Calculated properties

We ran HSE06 on Ti₂InSi (titanium indium silicide) [No. 123] and found that its density of electronic states g(E) within roughly 0.2 eV on either side of the Fermi level is 0.289 states/eV per atom and its mean carrier speed at the Fermi energy is 6.025 10⁵ m/s.
When TaSrNO₂ [No. 46] is calculated with HSE06, the distance from Sr to its farthest first-shell neighbor is 3.139 Å.
When TaNi₆Si (tantalum nickel silicide) [No. 123] is calculated with r2SCAN, the average volume per atom is 11.2 A^3/atom.
We ran r2SCAN on Mo₂Co₅NiAl₄ intermetallic [No. 139] and found that its enthalpy of formation is -0.31 eV/atom.
We ran PET-MAD-S 1.6+D3(BJ) (machine-learned potential) on In₃LiP₂Te₂ [No. 115] and found that its frequency of the lowest Γ-point optical mode (negative values denote imaginary frequencies) is 40.57 cm^-1.
We ran HSE06+BSE on CBrN [I4mm] and found that its Eb (lowest direct exciton) is 2.776 eV, its optical gap (lowest bright exciton) is 3.881 eV and its refractive index at 589 nm including excitonic effects is 1.752.
When C₆H₂B₂Cl₂O₄ [No. 2] is calculated with HSE06+D3, the computed E_gap is 4.60 eV.
When Ir6SnGe [P42/mcm] is calculated with PBEsol, the average volume per atom is 14.8 A^3/atom.
When IrPd₂ intermetallic [No. 139] is calculated with PBEsol, the average volume per atom is 14.4 A^3/atom.
We ran PET-OMat-S (machine-learned potential) on Fe₄Ni₅Pt intermetallic [No. 38] and found that its average volume per atom is 11.7 A^3/atom.
We ran r2SCAN+D3(BJ) on wurtzite InN [P63mc] and found that its average volume per atom is 15.4 A^3/atom. Measurements on InN (P63mc) find a volume of 15.39 Å³/atom (diffraction).
When Mg₃Y₄Fe₂ intermetallic [No. 10] is calculated with r2SCAN, the magnetization M is 0.34 Bohr magnetons per atom.
When TlSbF6 [R-3] is calculated with TM, the me* is 1.06 m_0.
When FeNi₇ intermetallic [No. 187] is calculated with PBEsol, the average volume per atom is 10.5 A^3/atom.
When Co₂Pt₃Ni₂ intermetallic [No. 160] is calculated with r2SCAN (remark: doubtful: it includes the strain energy of another functional's geometry), the enthalpy of formation is -0.01 eV/atom.
We ran r2SCAN on SrPt₂P₂ (strontium platinum phosphide) [No. 139] and found that its average volume per atom is 17.9 A^3/atom.